## BiInO$_{2}$Te [I4mm], in the BiInO$_{2}$Se lattice
r2SCAN results
density of states within about 0.2 eV of the Fermi level: 0.161 states/eV per atom

## cubic PbVO$_{3}$
HSE06 results
theoretical band gap: 0.0 eV

## CaZnHf$_{2}$O$_{6}$ [P4/mmm]
PBE results
volume: 13 Å³/atom

## TaNbO$_{5}$ [Pm], -1% biaxial strain parallel to (001)
PBEsol results
energy relative to the unstrained cell: 3.903 meV/atom
mean in-plane stress, positive in tension: -4.064 GPa

## Zn$_{2}$SSe [P-4m2], +1.6% biaxial strain parallel to (110)
PET-OMat-S+D3(BJ) (machine-learned potential) results
volume: 21 Å³/atom

## LiMg$_{6}$AlO$_{8}$ [P4/mmm]
PBE results
formation energy: -2.7 eV/atom

## Se [Pmma]
PET-OMAD-S (machine-learned potential) results
shear modulus (Hill average): 12.53 GPa
Young's modulus (Hill average): 34.97 GPa
Poisson's ratio (Hill average): 0.396
longitudinal speed of sound in a polycrystal: 3.474 km/s
transverse speed of sound in a polycrystal: 1.445 km/s
elastic Debye temperature: 174.1 K
experiment: Se (P3121): shear modulus 9 GPa; Se (amorphous): Young's modulus 10.21 GPa (derived from measured elastic constants), Poisson's ratio 0.327 (derived from measured elastic constants), longitudinal speed of sound 1.83 km/s, transverse speed of sound 0.96 km/s (290 K); Se (hexagonal, P3121): Debye temperature 150 K (low-temperature value)

## Zr9Fe2P4 [P4/mbm]
PBE results
lattice constant a: 12.10 Å
lattice constant c: 3.655 Å

## AlB2-type HfB$_{2}$ [P6/mmm]
r2SCAN results
volume: 10 Å³/atom
experiment: volume 9.90 Å³/atom (diffraction)

## SnGeTe4, sheet
PBE results
density of states within about 0.2 eV of the Fermi level: 0.657 states/eV per atom

## Cd3Zn5S8 [P3m1], +3% uniaxial strain along [1-100]
r2SCAN results
energy relative to the unstrained cell: 4.082 meV/atom
uniaxial stress, positive in tension: 2.104 GPa

## cubic SrF2 [Fm-3m], +2% biaxial strain in the (110) plane
PBE+D3(BJ)+SOC results
lowest optical phonon at the zone centre (negative if imaginary): 198.5 cm⁻¹

## AuBiPF [P3m1]
PBE+D3(BJ) results
volume: 23 Å³/atom

## TiBiSc2O6 [R32, No. 155], at a pressure of 6 GPa
PBE results
volume: 12 Å³/atom

## Ag3Mo [Fm-3m]
PBE results
remark: not the ground state
lowest optical phonon at the zone centre (negative if imaginary): 123.4 cm⁻¹

## Al$_{3}$PAs$_{2}$ [P3m1]
GW (G0W0@PBE) results
theoretical band gap: 2.0 eV

## 1T-HfS$_{2}$ [P-3m1], (0001) plane strained biaxially by +1%, remaining dimensions unchanged
PBE+D3(BJ) results
mean distance to the nearest neighbour: 2.549 Å
shortest distance from Hf to its first shell of neighbours: 2.549 Å
longest distance from Hf to its first shell of neighbours: 2.549 Å

## InGa$_{3}$Se$_{2}$S$_{2}$ [P3m1], 3 GPa
PBE+D3(BJ) results
theoretical band gap: 1.1 eV

## Sn$_{3}$SiO$_{8}$ [Immm]
MACE-MPA-0+D3(BJ) (machine-learned potential) results
volume: 11 Å³/atom

## AgTaO$_{3}$ [R-3c]
PW91 results
formation energy: -2.2 eV/atom

## Sb$_{2}$Te$_{3}$ [R-3m], +1% biaxial strain parallel to (0001)
PBE+D3(BJ) results
volume: 32 Å³/atom
experiment: unstrained Sb2Te3 (R-3m): volume 31.97 Å³/atom (302 K, diffraction)

## HfSn$_{3}$O$_{8}$ [Pmmm]
r2SCAN results
formation energy: -2.4 eV/atom

## InB3P2Sb2 [R3m]
PBE results
volume: 18 Å³/atom

## MgZnO2 [Pmma], +1% biaxial strain in the (100) plane
PBE+D3(BJ) results
energy relative to the unstrained cell: 1.550 meV/atom
mean in-plane stress, positive in tension: 2.289 GPa